Computed values

We ran GGA-PBEsol on a (10-10) film of TiCrSb2 (about 14 Å thick) and found that its lattice constant a is 4.044 Å, its lattice constant b is 5.715 Å, its mean distance to the nearest neighbour is 2.704 Å and its height between the outermost atoms is 12.86 Å.

When a Zn atom occupying a B lattice site (next to 4 As) in InB2PAs2 (P3m1) (1/8 substitution) is calculated with r²SCAN, the lattice constant a is 3.659 Å, the lattice constant c is 9.283 Å, the mean distance from the doped site to its 4 nearest neighbours is 2.340 Å and the change in volume per atom is 3.379 %.

We ran PBE+D3(BJ) on ScSbSe2Te (R3m) and found that its lattice constant a is 3.978 Å and its lattice constant c is 57.67 Å.

We ran GGA-PBEsol on Ti2NbN3 (I4/mmm) and found that its lattice constant a is 3.024 Å, its lattice constant c is 12.78 Å, its density is 6.554 g/cm³, its mean distance to the nearest neighbour is 2.092 Å and its shortest distance between two atoms is 2.069 Å.

We ran GGA-PBEsol on monoclinic BaBiO3 (C2/m) and found that its lattice constant a is 10.59 Å, its lattice constant b is 6.126 Å, its lattice constant c is 6.187 Å and its β of the conventional cell is 125.3 °. As measured, it has a = 6.182, b = 6.136, c = 8.663 Å (monoclinic distorted perovskite, ceramic, 300 K, X-ray powder diffraction, on the paper's own axes).

We ran r²SCAN on a Si atom occupying a P lattice site (site 5 of 6) in In2GaP3 (P3m1) (16.7% Si substitution) and found that its lattice constant a is 4.073 Å, its lattice constant c is 20.26 Å, its mean distance from the doped site to its 4 nearest neighbours is 2.525 Å and its change in volume per atom is 1.406 %.

We ran GGA-PBEsol on HfWO5 (Pmm2) and found that its lattice constant a is 3.846 Å, its lattice constant b is 13.20 Å and its lattice constant c is 3.868 Å.

We ran GGA-PBE on ordered Ge0.5Si0.5O2 (Cc) and found that its lattice constant a is 9.910 Å, its lattice constant b is 10.54 Å and its lattice constant c is 9.841 Å.